LiFe6Ge5 (R-3m): calculated and measured properties

Volume: calculated: r2SCAN meta-GGA 13.4 Å³/atom | experiment: 13.38 Å³/atom (diffraction)